First-principles data

Experimentally, KTaO3 (phase not stated) has a highest zone-centre phonon of 830 cm⁻¹ (80 K, LO4 mode, differential Raman). Within GGA-PBE, KTaO₃ in R3̄, #148 (remark: without LO-TO splitting) is found to have an ω_max(Γ) of 763 cm⁻¹.
Experimentally, CO2 (Pa-3) has a volume of 14.82 Å³/atom (150 K, diffraction). CO₂ in P6₄22, #181 was studied in LDA, where its average volume per atom equals 7.9 Å³/atom.